First-principles data

## Ca1 F2 I2 Rb2 (space group I4/mmm)
PBEsol+D3 results
formation energy: -2.79 eV atom⁻¹

## C2 Ga1 Hg1 Mn4 (space group P-6m2)
MACE-MPA-0 (machine-learned potential) results
formation energy: -0.09 eV atom⁻¹

## ScMn3S4 (space group R-3m)
r2SCAN meta-GGA results
formation energy: -1.31 eV atom⁻¹

## As1 Ba1 F1 Mg1 O4 (space group C2/c)
HSE06 hybrid DFT results
formation energy: -2.60 eV atom⁻¹

## Br1 Cl3 Cs3 Cu2 I1 (space group I-4m2)
HSE06 hybrid DFT results
formation energy: -1.40 eV atom⁻¹

## Cl2 Po1 (space group P4/mmm), Pmmm prior to relaxation
PET-MAD-S 1.6 (machine-learned potential) results
formation energy: -0.30 eV atom⁻¹

## Co1 Ni1 Ru4 Ta2 (space group P4/mmm)
SevenNet-0 (machine-learned potential) results
formation energy: -0.18 eV atom⁻¹

## In2 Pd3 (space group P-3m1)
r2SCAN meta-GGA results
formation energy: -0.43 eV atom⁻¹

## Ag1 Cu1 Hf2 K2 Te6 (space group Amm2)
SCAN results
remark: doubtful: it includes the strain energy of another functional's geometry
formation energy: -0.82 eV atom⁻¹

## GeAt2 (space group P63mc)
r²SCAN+rVV10 results
formation energy: -0.43 eV atom⁻¹

## Mo2VReTe8 (space group Imm2)
DFT-LDA results
remark: doubtful: it includes the strain energy of another functional's geometry
formation energy: -0.15 eV atom⁻¹

## Al1 Co4 Ni3 (space group P4/mmm)
DFT (PBEsol) results
formation energy: -0.12 eV atom⁻¹

## La2 O4 Rb1 Tl1 (space group P-6m2)
r2SCAN meta-GGA results
formation energy: -2.69 eV atom⁻¹

## Nb1 Pt2 Se6 Ta1 Te2 (space group P3m1)
r²SCAN+rVV10 results
formation energy: -0.55 eV atom⁻¹

## D03 Fe3Si
r2SCAN meta-GGA results
formation energy: -0.21 eV atom⁻¹
measured: formation enthalpy = -81 kJ/mol

## Bi1 Ga1 O2 S1 (space group P4mm)
MS1 results
formation energy: -1.21 eV atom⁻¹

## O6 Pb3 Sc2 (space group I4/mmm)
r2SCAN meta-GGA results
formation energy: -2.25 eV atom⁻¹

## Bi1 Nb1 O6 Pb2 (space group C2/m)
DFT-LDA results
remark: doubtful: it includes the strain energy of another functional's geometry
formation energy: -2.08 eV atom⁻¹

## Pt2 S3 Se3 Ta1 (space group Cm)
rev-vdW-DF2 results
formation energy: -0.56 eV atom⁻¹

## PuBr3, sheet
PET-OMat-S (machine-learned potential) results
formation energy: -1.76 eV atom⁻¹

## In1 Nb1 Pt1 (space group P-62m)
r2SCAN meta-GGA results
formation energy: -0.37 eV atom⁻¹

## Al3 Ti2 W1 (space group Cmmm)
mBEEF results
formation energy: -0.31 eV atom⁻¹

## In1 Sm1 Te2 (space group R-3m)
DFT (PBEsol) results
formation energy: -0.89 eV atom⁻¹

## Sr2MgAl3 (space group Cm)
r²SCAN+SOC results
formation energy: -0.23 eV atom⁻¹